Within PBE+D3(BJ), 1T-SnSe2 in P-3m1 is found to have a unit cell dimension a of 3.840 Å, a cell parameter along the c axis of 6.006 Å, a crystallographic density D$_x$ of 5.989 g/cm³, an avg. NN distance r$_{NN}$ of 2.730 Å and a mean separation ⟨d⟩ between tin and its 6 closest neighbors of 2.730 Å. In experiments on SnSe2 (P-3m1), a = 3.83 Å (CdI2-type layered, single crystal, HRTEM) and the density is 6.01 g/cm³ (trigonal). CsSnI$_2$Br perovskite in P4/mmm was studied in r2SCAN, where its unit cell dimension a equals 6.263 Å, its cell parameter along the c axis equals 5.820 Å, its crystallographic density D$_x$ equals 4.258 g/cm³, its avg. NN distance r$_{NN}$ equals 3.272 Å and its mean separation ⟨d⟩ between iodine and its 2 closest neighbors equals 3.131 Å. Within PBE+D3(BJ), a nanosheet of tantalum disulfide (TaS$_2$) is found to have a unit cell dimension a of 3.312 Å, an avg. NN distance r$_{NN}$ of 2.474 Å and a geometric thickness (center to center of the outermost atoms) of 3.139 Å. Within PBEsol, MnP-type platinum silicide is found to have a unit cell dimension a of 5.580 Å, a unit-cell edge length b of 3.603 Å, a cell parameter along the c axis of 5.925 Å, a crystallographic density D$_x$ of 12.44 g/cm³, an avg. NN distance r$_{NN}$ of 2.423 Å and a mean separation ⟨d⟩ between platinum and its 10 closest neighbors of 2.666 Å. Measurements on it find a = 5.577 Å (diffraction, on the paper's own axes) and a density of 12.47 g/cm³ (orthorhombic).